First-principles data

With HSE06+D3, we obtain for NaV₂O₅ (sodium vanadium oxide) in No. 59 a calculated lowest direct bandgap of 1.61 eV. As measured, it has an optical gap of 0.9 eV (single crystal, 300 K, ellipsometry). With DFT-LDA, we obtain for SrHI3O9 in P21/c a lattice parameter a of 6.821 Å, a unit-cell parameter b of 15.524 Å, a lattice parameter c of 7.149 Å and an angle between the a and c axes of 93.26 °. Calculations on thenardite (disodium sulfate) with r2SCAN+rVV10 yield a total (electronic + ionic) dielectric constant of 5.1. In the lab, Na2SO4 (Fddd) shows a static permittivity of 7.9 (298 K). With r2SCAN+rVV10, we obtain for Sc5Ga3 in P63/mcm a lattice parameter a of 8.058 Å and a lattice parameter c of 5.916 Å. When it is measured, a = 8.067, c = 6.036 Å (Si3Mn5 type).